Computed values

* Sr₂PtZnGe₂ (#59): r2SCAN+rVV10 volume per atom 24.1 Å³/atom
* NiPdH₂ (#166): r2SCAN volume per atom 7.5 Å³/atom
* CsInSBr2 (Pmc21): r2SCAN+rVV10 volume per atom 34.4 Å³/atom
* L10 TaIr: PBE volume per atom 16.1 Å³/atom [expt.: TaIr (Pmma): volume 15.47 Å³/atom (diffraction)]